Simulation summary

r2SCAN-L predicts that ZrN (space group P-62m, No. 189) ((0001) plane strained biaxially by +2.4%) has a density of electronic states g(E) within roughly 0.2 eV on either side of the Fermi level of 0.698 states/eV per atom, an elastic strain energy of 19.73 meV/atom and a mean biaxial stress (tension positive) of 10.13 GPa.
PET-MAD-S 1.6 (machine-learned potential) gives ScCu3Al2O6 (space group P-3m1, No. 164) a lowest optical phonon frequency at Γ (imaginary shown as negative) of 52.04 cm-1.
GGA-PBEsol gives La5YSnSiC2 (space group Immm, No. 71) a density of electronic states g(E) within roughly 0.4 eV on either side of the Fermi level of 0.546 states/eV per atom, an arithmetic mean of the Voigt and Reuss shear moduli of 44.61 GPa, a Young's modulus (Voigt–Reuss–Hill average) of 110.4 GPa, a largest normal-mode wavenumber at the simulation cell's Brillouin-zone center of 432.0 cm-1, a Poisson's ratio (Voigt–Reuss–Hill average) of 0.237 and a longitudinal wave speed c_L in a polycrystal of 4.598 km/s.
GGA-PBEsol gives LaRh2Zn3 (space group P6/mmm, No. 191) (uniaxially strained by +1% along [1-100]) a density of electronic states g(E) within roughly 0.2 eV on either side of the Fermi level of 0.522 states/eV per atom, an elastic strain energy of 0.399 meV/atom and an axial stress under uniaxial loading (tensile positive) of 0.722 GPa.
PET-MAD-S 1.6 (machine-learned potential) predicts that Ca2Cd2AsS2Cl (space group Imm2, No. 44) (remark: without LO-TO splitting) has a top zone-centre optical mode of 365 cm-1.
PET-OMAD-S (machine-learned potential) gives SrPdAg4 (space group P-6m2, No. 187) ((10-10) plane strained biaxially by -1%) an elastic strain energy of 1.881 meV/atom and a mean biaxial stress (tension positive) of -1.518 GPa.
r²SCAN predicts that Sn6S5Se (space group C2/m, No. 12) has an enthalpy of formation of -0.4 eV per atom.
Experiment gives PbTe0.5Se0.5 (alloy, Fm-3m) a thermal conductivity of 0.88 W/(m K) (295 K, less the electrons' part). GGA-PBEsol predicts that Pb2SeTe (space group R-3m, No. 166) has a lowest optical phonon frequency at Γ (imaginary shown as negative) of 46.88 cm-1, a lattice thermal conductivity at 300 K, averaged over x, y and z of 1.573 W/mK, a κ_L (⊥ c, 300 K) of 1.528 W/mK and an average κ_L at 300 K (isotopically pure) of 1.576 W/mK.
PBEsol+SOC gives Ta2Mn3Si (space group R-3m, No. 166) a density of electronic states g(E) within roughly 0.2 eV on either side of the Fermi level of 0.916 states/eV per atom, a largest local magnetic moment (spin contribution) of 1.116 μ_B and a magnitude of the largest atomic orbital magnetic moment of 0.005 μ_B.
WC gives RuRhZnSn (space group F-43m, No. 216) a density of electronic states g(E) within roughly 0.2 eV on either side of the Fermi level of 0.308 states/eV per atom and an average v_F of 7.334 10⁵ m/s.
GGA-PBEsol gives CdZn2Se3 (space group Imm2, No. 44) (under 4 GPa pressure) a lowest optical phonon frequency at Γ (imaginary shown as negative) of 42.27 cm-1.
GGA-PBEsol gives MgNiO2 (space group I41/amd, No. 141) (remark: not the ground state) a lowest optical phonon frequency at Γ (imaginary shown as negative) of 186.8 cm-1.
GGA-PBEsol gives Sr2AuAs (space group R-3m, No. 166) (remark: without LO-TO splitting) a top zone-centre optical mode of 150 cm-1.
LDA predicts that MgPb3SnS5 (space group R3m) (-2.4% uniaxial strain along [0001]) has an elastic strain energy of 2.704 meV/atom and an axial stress under uniaxial loading (tensile positive) of -1.557 GPa.
GGA-PBEsol gives MnAl (space group Pm-3m, No. 221) ((111) plane strained biaxially by +1%) a magnetization M of 0.9 μB per atom.
r²SCAN predicts that Ga3Al2PAs4 (space group R3m, No. 160) (same cell size and shape as In3Al2PAs4) has a computed energy gap of 0.6 eV.
r²SCAN gives Si7C (space group P-4m2) (-0.8% biaxial strain in the (110) plane) a lowest optical phonon frequency at Γ (imaginary shown as negative) of 122.5 cm-1, a lattice thermal conductivity at 300 K, averaged over x, y and z of 39.42 W/mK, a κ_L (⊥ c, 300 K) of 40.78 W/mK, a lattice thermal conductivity in the c direction at 300 K of 36.69 W/mK and an average κ_L at 300 K (isotopically pure) of 40.62 W/mK.
HSE gives Sr2PtAl (space group R3m, No. 160) (uniaxially strained by -2% along [11-20]) a computed energy gap of 0.0 eV.
GGA-PBEsol gives KTlIn2Cl4 (space group P2/m) (remark: doubtful) a m_e* of 0.35 mₑ.
HSE predicts that Na2SrGeCl6 (space group R3) has a m_e* of 1.59 mₑ.
r²SCAN gives Zr4CO3 (space group P2/m, No. 10) a density of electronic states g(E) within roughly 0.2 eV on either side of the Fermi level of 0.324 states/eV per atom.
r2SCAN+SOC predicts that AuBe5-type ZrCu5 (remark: doubtful: it includes the strain energy of another functional's geometry) has an enthalpy of formation of -0.1 eV per atom.
r2SCAN+D3(BJ) predicts that H2AlCl5 (space group P1, No. 1) (remark: doubtful) has a hole effective mass m_h* harmonically averaged over directions of 4.740 mₑ.
rSCAN gives ZrTaGa4Al6 (space group I-42m, No. 121) a density of electronic states g(E) within roughly 0.4 eV on either side of the Fermi level of 0.377 states/eV per atom.
GGA-PBEsol gives YCuTeS (space group Cm, No. 8) a mean atomic volume of 23 A^3/atom.
Measurements on GeO2 (amorphous) find an optical gap of 5.63 eV. PBE0 gives alpha-cristobalite GeO2 a computed energy gap of 6.2 eV.
HSE gives Ti2Au3 (space group C2/m, No. 12) a magnetization M of 0.6 μB per atom.
SevenNet-l3i5 (machine-learned potential) gives ScPt5S (space group P4/mmm, No. 123) an arithmetic mean of the Voigt and Reuss shear moduli of 52.70 GPa, a Young's modulus (Voigt–Reuss–Hill average) of 145.4 GPa, a C11 of 265.4 GPa, a C12 of 186.8 GPa, a C13 of 151.8 GPa and a C33 of 306.8 GPa.
HSE gives GaAl3PAs3 (space group Cm, No. 8) a computed smallest valence-to-conduction band gap at the same k-point of 2.437 eV.
TM gives Mo2PtNi (space group Pmmm, No. 47) a computed energy gap of 0.0 eV.
HSE gives YCuTl5 (space group P4/mmm) (on the lattice of YCuIn5) a computed energy gap of 0.0 eV.
HSE gives In6WO12 (space group R-3) (+3% biaxial strain in the (0001) plane) a computed energy gap of 3.4 eV.